Experiment gives Nb (Im-3m) a bulk modulus of 170 GPa (bcc). bcc columbium was studied in PBEsol, where its bulk modulus B equals 181 GPa. tetragonal zirconium(IV) oxide (under an applied pressure of 2.5 GPa) was studied in PBE (remark: doubtful), where its m_h* (harmonic average over directions) equals 1.490 m₀. tetragonal Sr2TiIrO6 [P4/mmm] was studied in LDA (remark: without LO-TO splitting), where its highest Γ-point phonon frequency equals 829 cm^-1. Within PBE, Mo3PtS8 [P-6m2] is found to have a calculated band-gap energy of 0.00 eV. Within PBEsol, monoclinic Ni3PtSi4 [Pm] (uniaxially strained by +1.2% along [001]) is found to have a calculated band-gap energy of 0.00 eV. Within HSE06@PBE, orthorhombic rubidium aluminate [Pna21] is found to have a calculated smallest direct gap of 5.369 eV. yavapaiite-type BaGeP2O8 (under uniaxial strain of -3% in the [100] direction, other dimensions fixed) was studied in PBEsol (remark: doubtful), where its m_h* (harmonic average over directions) equals 2.198 m₀. When GeO2 (rutile, P42/mnm) is measured, the band gap is 4.68 eV (10 K, optical absorption). Within PBEsol, orthorhombic germanium(IV) oxide [Fddd] is found to have a calculated smallest direct gap of 3.311 eV. Within r2SCAN+D4, tetragonal SrAg2Si2 [I4/mmm] is found to have a mean density of states in a window of roughly ±0.2 eV centred on E_F of 0.280 states/eV per atom. Experimentally, Cd (P63/mmc) has a volume of 21.59 Å³/atom (diffraction). Within r2SCAN, hcp elemental cadmium is found to have a volume per atom of 22.0 A^3/atom. tetragonal BaNi2PAs [P4mm] (uniaxially strained by +1.6% along [110]) was studied in PBE, where its mean lateral strain ε_lat equals -0.589 %. hexagonal TiMoGe2 [P-6m2] ((0001) in-plane biaxial strain of +0.8%) was studied in PBE, where its mean density of states in a window of roughly ±0.2 eV centred on E_F equals 0.625 states/eV per atom, its average Fermi velocity equals 3.502 10⁵ m/s, its strain energy E_s equals 1.036 meV atom⁻¹ and its average in-plane stress (tensile positive) equals 1.205 GPa. Within PET-OMat-S (machine-learned potential), orthorhombic Hf3Co4Ni2Si6 [Fmmm] is found to have a G_VRH of 87.46 GPa, a Hill Young's modulus E_H of 226.0 GPa, an E − E(F222 ordering) of -5.535 meV atom⁻¹, a Voigt-Reuss-Hill Poisson ratio ν_VRH of 0.292, a longitudinal wave speed c_L in a polycrystal of 5.841 km s⁻¹ and a transverse acoustic velocity v_T in polycrystalline form of 3.166 km s⁻¹. tetragonal CaPd2As2 [I4/mmm] ((001) in-plane biaxial strain of +3%) was studied in SevenNet-l3i5 (machine-learned potential), where its frequency of the lowest Γ-point optical mode (negative values denote imaginary frequencies) equals -47.10 cm^-1. Within EAM (force field), Fe3Ni5Pt8 [Amm2] is found to have a frequency of the lowest Γ-point optical mode (negative values denote imaginary frequencies) of 47.40 cm^-1. As measured, YTaO4 (phase not stated) has a density of 7.5 g/cm³ (Nb-activated phosphor). Within PBEsol, tetragonal yttrium orthotantalate [P-4m2] is found to have a cell length a of 3.556 Å, a unit-cell edge length c of 5.335 Å, a theoretical density of 8.217 g cm⁻³ and an average nearest-neighbor distance ⟨d_NN⟩ of 2.097 Å. NaGeI3 [R3m] was studied in PBEsol, where its electron effective mass m* equals 0.17 m₀. Within MACE-MPA-0 (machine-learned potential), Ag4CuNiSn2 [Pmm2] is found to have a formation energy of 0.04 eV atom⁻¹. monoclinic GeSi2O6 [C2] (uniaxially strained by +2% along [100]) was studied in rigid-ion Morse (force field) (remark: without LO-TO splitting), where its highest Γ-point phonon frequency equals 1046 cm^-1. tulameenite (FePt2Cu) was studied in MACE-MPA-0 (machine-learned potential) (remark: not the ground state), where its formation energy equals -0.18 eV atom⁻¹. Experimentally, unstrained SiC (3C, F-43m) has a smallest direct gap of 6.0 eV (298 K). Within GW (G0W0 from PBE), 4H-carborundum ((0001) in-plane biaxial strain of +1%) is found to have a calculated smallest direct gap of 4.305 eV. When unstrained HfO2 (tetragonal, P42/nmc) is measured, the density is 10 g/cm³. tetragonal hafnium(IV) oxide (uniaxially strained by +1.6% along [100]) was studied in r2SCAN, where its unit-cell edge length c equals 5.197 Å, its theoretical density equals 10.45 g cm⁻³, its average nearest-neighbor distance ⟨d_NN⟩ equals 2.059 Å, its min. O–1NN distance equals 2.051 Å, its largest O–ligand distance in the first coordination shell equals 2.075 Å and its mean lateral strain ε_lat equals -0.531 %. When WN (P-6m2) is measured, the density is 15940 kg/m³ (hexagonal) and a = 2.89, c = 2.83 Å (diffraction). Within PBE, delta-tungsten mononitride is found to have a theoretical density of 15.87 g cm⁻³, an average nearest-neighbor distance ⟨d_NN⟩ of 2.203 Å, a cell length a of 2.867 Å, a unit-cell edge length c of 2.908 Å and an average distance from the W site to its 6 nearest neighbors of 2.203 Å. Experimentally, K2TiCl6 (Fm-3m) has a volume of 26.08 Å³/atom (diffraction). Within LDA, cubic potassium hexachlorotitanate(IV) [Fm-3m] is found to have a volume per atom of 23.2 A^3/atom. Within SevenNet-l3i5 (machine-learned potential), monoclinic PtNi3Ti2Si2 [Pm] is found to have a volume per atom of 13.0 A^3/atom. Within PBEsol, hexagonal TaNb2N3 [P-6m2] (uniaxially strained by -2% along [11-20]) is found to have a mean density of states in a window of roughly ±0.2 eV centred on E_F of 0.084 states/eV per atom, a strain energy E_s of 7.667 meV atom⁻¹ and a σ (uniaxial, tension positive) of -11.66 GPa. hexagonal hafnium(III) nitride [P63/mmc] was studied in revTPSS (remark: doubtful), where its average Fermi velocity equals 5.154 10⁵ m/s. Within PBEsol, tetragonal La2TiAlSe6 [P4/mmm] is found to have a theoretical density of 5.873 g cm⁻³, an average nearest-neighbor distance ⟨d_NN⟩ of 2.635 Å, a cell length a of 4.880 Å, a unit-cell edge length c of 9.814 Å and an average distance from the Se site to its 2 nearest neighbors of 2.444 Å. Within r2SCAN+rVV10, monoclinic BiSbTe3 [Cm] (remark: doubtful: it includes the strain energy of another functional's geometry) is found to have an E − E(P2/m ordering) of 1.514 meV atom⁻¹. Within PBEsol, YScO3 [Pm-3m] is found to have a calculated smallest direct gap of 2.352 eV. CoPt2Ni [Pmmm] (-1.5% biaxial strain in the (001) plane) was studied in PBEsol, where its net spin moment equals 0.83 μB/atom. Lu4Co7Ni3Ga4 [R-3m] was studied in PBE, where its cell length a equals 5.110 Å and its unit-cell edge length c equals 34.77 Å.